Calculated properties

According to LAK, PbIrPAs (space group P3m1) (-2% biaxial strain in the (0001) plane) has a density of states within about 0.2 eV of the Fermi energy of 0.420 states/eV per atom and a ⟨vF⟩ of 6.767 10⁵ m/s.
According to PBE+U, EuPdTl (space group #62) has a unit cell dimension a of 7.594 Å, a b lattice parameter of 4.615 Å and a unit-cell edge length c of 8.796 Å.
According to DFT (r2SCAN), B2 ZnAu (remark: doubtful) has a ⟨vF⟩ of 15.51 10⁵ m/s.
At the hybrid DFT (HSE06) level, 3R-MoS2 (space group R3m) shows a calculated band gap of 1.3 eV.
According to GW (G0W0@PBE), rutile MgF2 (space group P42/mnm) (-1% biaxial strain in the (001) plane) has a calculated band gap of 11.2 eV. Measurements on unstrained MgF2 (P42/mnm) find a band gap of 12.4 eV (reflectance).
At the PBE+U level, Mg2VGaO5 (space group #9) shows a net magnetization of 0.2 μB/atom.
According to DFT (PBEsol), HfNbP2 (space group P-3m1) (P-3m1 order with 10% unlike pairs) has a volumetric mass density of 8.294 g cm⁻³ and a mean distance to the closest neighbouring atom of 2.522 Å.
According to DFT (r2SCAN), PdNiGe2 (space group #31) has a longest Pd–neighbour distance in the first coordination sphere of 2.914 Å.
According to DFT (PBE), half-Heusler NbCoSb (remark: without LO-TO splitting) has a top zone-centre optical mode of 222 1/cm.
At the DFT (PBE) level, ScGa3O6 (space group #146) ([11-20] axis strained uniaxially by +0.75%) shows a volume of 11 Å3/atom.
At the HSE06@PBE level, ordered ZnSe0.5Te0.5 (space group #160) ([0001] axis strained uniaxially by +1%) shows a calculated lowest direct bandgap of 1.330 eV. Experimentally, unstrained ZnSe0.5Te0.5 (alloy, F-43m) has a band gap of 2.12 eV.
At the PET-OMat-S+D3(BJ) (machine-learned potential) level, ordered SrZr0.5Ti0.5O3 (space group #225) ((111)-plane biaxial strain: +2%) shows an E(ε) − E(0) of 9.812 meV per atom and a mean biaxial stress (tension positive) of 5.887 GPa.